First-principles data

We ran r2SCAN on the (201) surface of Ni$_3$O$_4$ (Cmmm, #65) and found that its electron work function is 5.5 eV. When ordered Hf$_{0.75}$Zr$_{0.25}$C (Pm$\bar{3}$m, #221) is calculated with r2SCAN, the crystal density is 11.09 g/cm^3, the signed distance to the hull of all other phases (positive above) is 3 meV per atom, the cohesion energy is 8.00 eV/atom and the density of states at the Fermi energy is 0.12 per eV per atom. When La$_3$In$_5$ (Cmcm, #63) is calculated with r²SCAN+rVV10, the cell volume per atom is 29 Å^3/atom. We ran r2SCAN on Sr2YOsO6 (P21/c) and found that its cell volume per atom is 14 Å^3/atom. We ran r²SCANh on NbCd$_8$GaSn$_4$Ge$_2$P$_{16}$ (I$\bar{4}$, #82) (spin-restricted) and found that its cell volume per atom is 24 Å^3/atom. We ran HSE06 on AgGa$_5$Se$_8$ (P$\bar{4}$2m, #111) and found that its calculated direct band gap is 1.69 eV and its calculated E$_{gap}$ with SO coupling is 1.47 eV. Measurements on K3O(NO2) (I4cm) find a volume of 19.74 Å³/atom (diffraction). We ran r2SCAN on K$_3$O(NO$_2$) (I4cm, #108) and found that its cell volume per atom is 19 Å^3/atom. We ran r2SCAN on TaNb$_2$W$_2$ (I4/mmm, #139) and found that its elastic shear modulus is 56 GPa and its Young's modulus is 154 GPa.